Calculated properties

compound & space group & case & experiment & method & remark & highest phonon wavenumber at q = 0 (without LO–TO splitting) [cm-1] \\
\hline
tetragonal WSi2 & I4/mmm & -1.2% uniaxial strain along [110] & WSi2 (I4/mmm): highest zone-centre phonon 450 cm⁻¹ (film, Raman scattering) & PBEsol & without LO-TO splitting & 447 \\
rock-salt ClCs & - & - & ClCs (Pm-3m): highest zone-centre phonon 101 cm⁻¹ (film, far-infrared transmission) & PET-MAD-S 1.6+D3(BJ) (machine-learned potential) & without LO-TO splitting & 108 \\